Formula & Symmetry & System & Theory & Remark & Result & expt. \\
\hline
tantalum niobium nitride (Ta2Nb3N5) & C2/m, #12 & P = 16 GPa & r²SCAN & - & V/N 10.3 Å3/atom & - \\
scandium indium aluminum nitride (ScIn2AlN4) & Pmm2, #25 & - & PBEsol & doubtful: it includes the strain energy of another functional's geometry & relative energy vs. Pmmm ordering -36.64 meV per atom & - \\
CaCl2 (calcium chloride) & Fm-3m, #225 & - & PBE & - & compression modulus 39 GPa & - \\
Cu2CoSiO4 & I-42m & - & PBE & - & ΔEf -1.23 eV/atom & - \\
indium gallium selenide (In3GaSe4) & P3m1, #156 & +2% uniaxial strain parallel to [11-20] & PBE+D3(BJ) & doubtful: the gap is so narrow that the bands may be inverted & electron effective mass m* 0.06 mₑ & - \\
orthorhombic silicon diselenide & - & +1% isotropic strain within the (100) plane & SevenNet-0+D3(BJ) (machine-learned potential) & doubtful: it relaxed to a cell whose proportions differ from the given one's by over 8% & V/N 26.9 Å3/atom & unstrained SiSe2 (Ibam): volume = 28.28 Å³/atom (diffraction) \\
gold indium telluride (AuInTe2) & P3m1, #156 & - & PBEsol & - & V/N 32.8 Å3/atom & - \\
monoclinic NaOH & P21/m & -2% uniaxial strain along [100] & PBE+D3(BJ) & - & orientationally averaged electronic relative permittivity εr,∞ 2.336; static refractive index n(0) averaged over directions 1.528 & unstrained NaOH (orthorhombic, Cmcm): refractive index = 1.472 (at 589 nm, greatest principal value) \\
In2GaPAs2 & Imm2, #44 & - & PBEsol & - & V/N 25.3 Å3/atom & - \\
calcium scandium oxide (Ca2Sc2O5) & Ima2, #46 & - & PBE & - & density ρ 3.326 g/cm3; average distance from each atom to its closest neighbor 2.072 Å; a-axis length 14.92 Å; lattice constant b 5.853 Å; unit cell dimension c 5.719 Å; Sc-site bond distance averaged over the first neighbor shell 2.067 Å & - \\
GeSi2C3 & I-4m2, #119 & in the unit cell of PbSi2C3 & PET-OMat-S (machine-learned potential) & - & lowest zone-centre optic mode frequency (negative when imaginary) 216.4 cm-1 & - \\
Hf5CN4 & R-3m, #166 & -3.6% isotropic strain within the (0001) plane & WC & - & mean density of states in a window of roughly ±0.2 eV centred on EF 0.261 states/eV per atom & - \\